{"formula": "FeSi-type OsSi", "sg": "P213", "case": "biaxial ε∥ = +2%, (111) plane", "xc": "PBEsol", "lattice parameter along the a axis [Å]": 4.790, "density ρ [g/cc]": 13.20, "mean distance to the closest neighbouring atom [Å]": 2.389, "shortest Os–X distance (X in the first shell) [Å]": 2.360, "longest Os bond length in the first coordination shell [Å]": 2.449, "perpendicular strain ε⊥ along the (111) normal [%]": -1.041, "observed": "unstrained OsSi (FeSi type, P213): density = 13.71 g/cm³; unstrained OsSi (P213): a = 4.731 Å (powder diffraction)"}